1. AlCaAs in P3m1: r2SCAN meta-GGA calculated band-gap energy 0.00 eV
2. titanium disilicide (TiSi2) in Immm, (010) surface, 8.5 Å thick film: DFT (PBE) calculated band-gap energy 0.00 eV; vs experimental value: bulk TiSi2 (Fddd): band gap 0 eV (a metal, no gap)
3. ordered Ge0.25Si0.75 in R3m: PBE0@PBE calculated band-gap energy 1.65 eV
4. SnPbSe2, sheet: SCAN calculated band-gap energy 1.17 eV
5. PdRb2Te2 in Immm, (100) surface, 7.9 Å thick film: DFT-LDA calculated band-gap energy 0.00 eV
6. Ta3Ge4Si2 in C222, (001) surface, 6.7 Å film: DFT (PBE) calculated band-gap energy 0.00 eV
7. Ag2GeS3 in Cmc21, (100) surface, 17.5 Å film: PBEsol+D3(BJ) calculated band-gap energy 0.99 eV; vs experimental value: bulk Ag2GeS3 (Cmc21): band gap 1.98 eV (optical absorption edge)
8. ReMoS4 in Cm: rVV10 calculated band-gap energy 0.00 eV